Calculated properties

Experiment gives Fe3P (I-4) a saturation moment per atom of 1.35 μB. Fe3P in I-4 was studied in optB88-vdW, where its total magnetic moment per atom equals 1.40 Bohr magnetons per atom.
Experiment gives NbCr2 (Fd-3m) a volume of 14.13 Å³/atom (diffraction). Within DFT-PBE, C15 NbCr2 in Fd-3m is found to have a volume of 14.0 Å³/atom.
Experiment gives GaSb (F-43m) a longitudinal speed of sound of 4.26 km/s (298 K), a transverse speed of sound of 2.52 km/s and a Debye temperature of 269 K. Within revPBE, GaSb is found to have a speed of sound for longitudinal waves of 3.91 km s⁻¹, a shear-wave speed of 2.34 km s⁻¹ and a characteristic Debye temperature Θ of 245 K.
In experiments on ReB2 (P63/mmc), the bulk modulus is 360 GPa (hexagonal ReB2, synchrotron powder XRD in diamond anvil cell). Within optB88-vdW, hexagonal ReB2 is found to have an incompressibility of 332 GPa.
In experiments on GeTe (R3m), the cohesive energy is 589 kJ/mol (heats of formation). Within r2SCAN+rVV10, rock-salt GeTe is found to have a binding energy per atom relative to free atoms of 3.30 eV per atom.
Measurements on Mg2Pb (Fm-3m) find a shear modulus of 28.4 GPa (Voigt average from measured stiffnesses), a Young's modulus of 68.2 GPa, a Poisson's ratio of 0.21, a C11 of 71.7 GPa and a C12 of 22.1 GPa. Within RPBE, antifluorite Mg2Pb is found to have a G (polycrystalline average) of 21.4 GPa, a Young's modulus of a randomly oriented polycrystal of 52.5 GPa, an isotropic Poisson's ratio of 0.228, a C11 of 55.6 GPa, a C12 of 20.4 GPa and a C13 of 20.4 GPa.
Within revPBE, orthorhombic InI in Cmcm (remark: it relaxed far from the starting structure; of the electrons alone, at long wavelengths) is found to have an index of refraction of 1.99 and a n_max − n_min of 0.625.
Measurements on NbSi2 (P6222) find a = 4.791, c = 6.588 Å (CrSi2 type). Within MS2, hexagonal NbSi2 is found to have an a of 4.788 Å and a c lattice constant of 6.568 Å.